DFT results

trigonal WMoCSi [P3m1, #156]
functional: PET-MAD-S 1.6 (machine-learned potential)
heat of formation: -0.14 eV per atom

tetragonal Na2HgI4 [P-42m, #111]
functional: r2SCAN
heat of formation: -1.08 eV per atom

Ti4CN2 [I4/mmm]
functional: r2SCAN
heat of formation: -1.48 eV per atom

cubic HfCl2 [Fm-3m, #225]
functional: LDA
heat of formation: -1.22 eV per atom

cubic ordered Zn0.25Cd0.75O [Pm-3m, #221]
functional: LDA
heat of formation: -1.39 eV per atom

tetragonal TiTaAl2 [P4/mmm, #123]
functional: PBEsol
heat of formation: -0.32 eV per atom

K2NiF4-type Cs2CdCl4 [I4/mmm]
functional: PBEsol
heat of formation: -1.69 eV per atom
observed: formation enthalpy -1326 kJ/mol, or -1.963 eV/atom (powder, 298.1 K, solution calorimetry)

tetragonal ordered Hf0.5Zr0.5C [I41/amd, #141]
functional: PET-OMAD-S (machine-learned potential)
heat of formation: -0.97 eV per atom